DFT results

BrCl3Na4 (space group Pm-3m) (under biaxial strain of +4.5% in the (001) plane) was studied in HSE06@PBE, where its calculated minimum vertical band gap equals 5.852 eV.
Al5GaP6 (space group Cm) (-2.4% strain along [010], no Poisson relaxation) was studied in HSE06@PBE, where its calculated minimum vertical band gap equals 2.332 eV.
Within PBE0@PBE, BaGa2As2 (space group P21/c) is found to have a calculated minimum vertical band gap of 2.535 eV.
Within GW (G₀W₀@PBE), O4PbSi (space group I-4) is found to have a calculated minimum vertical band gap of 4.008 eV.
In2S6Zn3 (space group P3m1) was studied in hybrid DFT (HSE06), where its calculated minimum vertical band gap equals 0.840 eV. Experimentally, it has a band gap of 2.8 eV (optical absorption).
Cd3S4Zn (space group P3m1) was studied in mBJ, where its calculated minimum vertical band gap equals 2.889 eV.
BaO6PbTi2 (space group Cm) was studied in hybrid DFT (HSE06), where its calculated minimum vertical band gap equals 3.772 eV.
Al3AsP2 (space group P3m1) ([1-100], [11-20] shear strain component = +4.5%) was studied in DFT-LDA, where its calculated minimum vertical band gap equals 2.171 eV.